## ZnHgMg2S4 (space group Cm, monoclinic), -3% biaxial strain in the (010) plane
hybrid DFT (HSE06) results
theoretical bandgap energy: 2.5 eV

## BiAs3Se6 (space group P21/m, monoclinic), -1.5% biaxial strain in the (001) plane
hybrid DFT (HSE06) results
theoretical bandgap energy: 1.0 eV

## AlCo4Ti5 (space group P4/mmm, tetragonal), -2% biaxial strain in the (110) plane
WC results
theoretical bandgap energy: 0.0 eV

## AlSnIr2Fe2Ti2 (space group P-4m2, tetragonal), -1% uniaxial strain along [110]
HISS results
theoretical bandgap energy: 0.0 eV

## ordered Al0.5Ga0.5N (space group P3m1, trigonal), P3m1 order with 50% unlike pairs
r2SCAN0 results
theoretical bandgap energy: 5.3 eV

## In4BAs3Sb2 (space group Cm, monoclinic)
DFT (r2SCAN) results
theoretical bandgap energy: 0.0 eV

## CuZnS2O8 (space group C2/m), +2.25% biaxial strain in the (001) plane
PBEsol+DMFT results
theoretical bandgap energy: 4.9 eV

## Al3Ta2 (space group Cmcm, orthorhombic), at 10 GPa
DFT (PBEsol) results
theoretical bandgap energy: 0.0 eV

## CdBa2N2 (space group I4/mmm, tetragonal), -0.5% uniaxial strain along [110]
HSE06@PBE results
theoretical bandgap energy: 1.1 eV

## Al3CoY3Si2 (space group P-62m, hexagonal)
DFT (PBEsol) results
theoretical bandgap energy: 0.0 eV

## TaO2 (space group P21/c)
hybrid DFT (HSE06) results
theoretical bandgap energy: 0.9 eV
measured: TaO2 (P42/mnm): band gap 0.3 eV (film, spectroscopic ellipsometry)

## Ni9GdMg2 (space group R-3m, rhombohedral)
MS-B86bl results
theoretical bandgap energy: 0.0 eV